First-principles data

When rhombohedral sodium silver oxide NaAgO (space group R3m) is calculated with MACE-MPA-0 (machine-learned potential) (remark: without LO-TO splitting), the highest phonon wavenumber at q = 0 (without LO–TO splitting) is 326 cm⁻¹. When NaCl-type potassium hydride is calculated with DFT (PBEsol) (remark: doubtful; without LO-TO splitting), the highest phonon wavenumber at q = 0 (without LO–TO splitting) is 470 cm⁻¹. We ran optB88-vdW on trigonal Ti2SSe2Te (space group P3m1) (under biaxial strain of -3% in the (0001) plane) and found that its DOS within ~0.2 eV of EF is 0.658 states/eV per atom. When hexagonal tungsten aluminum carbide W3AlC2 (space group P63/mmc) is calculated with PET-OMat-S (machine-learned potential), the VRH shear modulus G is 101.8 GPa, the Hill-averaged Young's modulus is 266.4 GPa, the C11 is 356.2 GPa, the C12 is 140.0 GPa, the C13 is 190.7 GPa and the C33 is 326.2 GPa. When SnO2 (space group C2221) is calculated with MACE-MPA-0 (machine-learned potential), the atomic volume is 23 Å³ per atom. Experimentally, SnO2 (P42/mnm) has a volume of 11.92 Å³/atom (diffraction). When inverse spinel magnesium gallate (space group Imma) is calculated with MACE-MPA-0+D3(BJ) (machine-learned potential), the atomic volume is 10 Å³ per atom. We ran PBE+D3(BJ) on trigonal WSSe (space group P3m1) and found that its theoretical smallest direct gap is 1.279 eV. In the lab, WSSe (alloy, P63/mmc) shows an optical gap of 1.77 eV (1 layer, micro-photoluminescence peak). We ran r2SCAN meta-GGA on YScAlN3 (space group Imm2) (on the lattice of YScGaN3) and found that its ⟨dNN⟩ is 2.185 Å and its ⟨d⟩ from the Al site to its 6 NNs is 2.221 Å. We ran LDA (VWN) on rhombohedral cobalt aluminide (space group R-3m) (under biaxial strain of +2% in the (0001) plane) and found that its DOS within ~0.2 eV of EF is 0.926 states/eV per atom, its Fermi-surface average of vF is 3.434 10⁵ m/s, its spin polarization around the Fermi energy is -17.76 % and its maximum site-projected spin moment is 0.540 μB. When α-quartz germanium dioxide (space group P3221) is calculated with PET-OMat-S (machine-learned potential), the atomic volume is 14 Å³ per atom. In the lab, it shows a volume of 13.53 Å³/atom (diffraction). When galena (PbS) (space group Fm-3m) (started as rocksalt) is calculated with MACE-MPA-0 (machine-learned potential), the aggregate compressional wave velocity VP is 3.387 km/s, the transverse acoustic velocity vT in polycrystalline form is 1.861 km/s and the Debye temperature from elastic constants is 205.2 K. In experiments on it, the longitudinal speed of sound is 3.77 km/s (galena), the transverse speed of sound is 2.05 km/s (from the shear modulus and density) and the Debye temperature is 225 K (cubic NaCl, calorimetric, 3-D Debye fit to heat capacity, 50 K to room temperature). When tetragonal barium titanium zirconium oxide Ba2TiZrO6 (space group P4/mmm) is calculated with r2SCAN meta-GGA, the theoretical band-gap energy is 2.7 eV. In the lab, Ba2TiZrO6 (alloy, Pm-3m) shows a band gap of 3.3 eV (diffuse reflectance).